Computed values

Task: estimate the r²SCAN+rVV10 result for Ga2B2N3As in P3m1, #156 (at 6 GPa).
Answer: cell volume per atom 11.2 Å^3/atom

Task: estimate the PBEsol result for Cu2Ni5Ru in P-6m2, #187.
Answer: cell volume per atom 11.1 Å^3/atom

Task: estimate the LDA result for C4H6Cl10Sn4 in P-1, #2 (remark: doubtful).
Answer: hole effective mass (harmonic mean over directions) 2.634 m_0

Q: What does PBEsol give for TaC in P63/mmc?
A: The cell volume per atom is 12.9 Å^3/atom.
As measured, TaC (Fm-3m) has a volume of 11.04 Å³/atom (diffraction).

Q: What does MACE-MPA-0 (machine-learned potential) give for Mg2LaBiO6 in R3?
A: The ΔE_f is -2.40 eV per atom.

Q: What does BEEF-vdW give for Sn2PtTiS8 in P2/m, #10 (remark: doubtful)?
A: The electron effective mass is 1.04 m_0.

Q: What does G0W0+BSE give for gamma-PbGe4O9 (+1.2% uniaxial strain along [100])?
A: The E_b (lowest direct exciton) is 0.832 eV, the lowest bright exciton energy is 4.691 eV and the refractive index n at 589 nm with electron-hole interaction is 2.051.
When unstrained PbGe4O9 (otjisumeite) is measured, the refractive index is 1.943 (single crystal, at 589 nm, greatest principal value).

Task: estimate the r²SCANh result for AlNaSiO4 in I-4, #82 (I-4 order with 33% unlike pairs) (remark: doubtful: it includes the strain energy of another functional's geometry).
Answer: configurational energy relative to the ordered I-4 structure containing 100% unlike pairs 93.53 meV/atom

Q: What does SevenNet-0 (machine-learned potential) give for RhAgCu2 in Pmm2?
A: The incompressibility is 142 GPa.

Task: estimate the r2SCAN result for NiFe2B2 in P4/mbm, #127 (remark: doubtful).
Answer: minimum optical phonon frequency ω_min at the Γ point (imaginary modes negative) 174.4 cm-1

Task: estimate the LAK result for SnGe2SiSe8 in P-4, #81 (+0.5% biaxial strain in the (100) plane).
Answer: theoretical minimum direct band gap 2.416 eV

Q: What does LDA give for V4N in Pm-3m, #221 (+0.5% biaxial strain in the (110) plane)?
A: The theoretical bandgap energy is 0.00 eV.

Task: estimate the optB86b-vdW result for C18H8N4O2 in C2/m, #12 (at 2 GPa).
Answer: hole effective mass (harmonic mean over directions) 1.753 m_0

Task: estimate the PBEsol+U+SOC result for ZnEu2H6 in P-3m1, #164.
Answer: magnetic moment per atom 1.55 μB/atom

Q: What does MS-PBEl give for PdAu6 in R-3m (remark: doubtful: it includes the strain energy of another functional's geometry)?
A: The ΔE_f is -0.02 eV per atom.

Task: estimate the mTASK result for wurtzite CdTe in P63mc.
Answer: hole effective mass (harmonic mean over directions) 0.289 m_0
Experiment gives CdTe (zincblende, F-43m) a hole mass of 0.75 m_e (300 K).